## zinc blende InP (F-43m), +0.8% uniaxial strain parallel to [001]
Vashishta (force field) results
remark: without LO-TO splitting
ω_max(Γ): 319 1/cm
experimental value: unstrained InP (zinc blende, F-43m): highest zone-centre phonon 302 cm⁻¹ (confocal micro-Raman)

## ordered Cd0.5Zn0.5S0.5Se0.5 (R3m)
PET-OMAD-S (machine-learned potential) results
atomic volume: 23.5 Å3/atom

## WSSe (P3m1)
PBE+D3(BJ) results
computed minimum vertical band gap: 0.974 eV
experimental value: WSSe (alloy, P63/mmc): optical gap 1.77 eV (1 layer, micro-photoluminescence peak)

## ordered Sn0.5Ge0.5O2 (P21/c), (001) in-plane biaxial strain of +2%
PBE results
largest Sn–ligand distance in the first coordination shell: 2.109 angstrom
out-of-plane strain normal to (001): -1.325 %

## ordered Sn0.25Si0.75 (P-4m2), (110) in-plane biaxial strain of -1%
PBE results
remark: doubtful: the gap is so narrow that the bands may be inverted
effective mass of electrons: 0.26 m_0

## TiO2 (P3121)
LDA results
remark: doubtful
hole effective mass mh* harmonically averaged over directions: 1.604 m_0
experimental value: TiO2 (anatase, I41/amd): hole mass 0.8 m_e (298 K)

## LiCr3O8 (Pnnm), ↑↓↑↓ spin stacking of (001) planes
r2SCAN results
largest single-site spin moment (m_max): 2.287 μ_B
total energy with respect to the ferromagnetically initialized calculation: -4.48 meV per Cr atom

## ordered HgS0.25Se0.75 (P3m1), (0001) in-plane biaxial strain of +2.4%
PBEsol results
computed VBM–CBM gap: 0.00 eV

## ordered Na3OCl0.5Br0.5 (P4/mmm)
HSE06@PBE results
computed minimum vertical band gap: 3.449 eV

## ordered WS0.75Se1.25 (P3m1), P3m1 atomic arrangement with 10% mixed pairs
PET-OMAD-S+D3(BJ) (machine-learned potential) results
atomic volume: 17.9 Å3/atom

## NaSrLaWO6 (F-43m)
PET-OMat-S (machine-learned potential) results
atomic volume: 15.8 Å3/atom

## NbBi (I41md), (001) in-plane biaxial strain of +1.6%
LDA results
elastic strain energy: 7.668 meV atom⁻¹
average in-plane stress (tensile positive): 3.421 GPa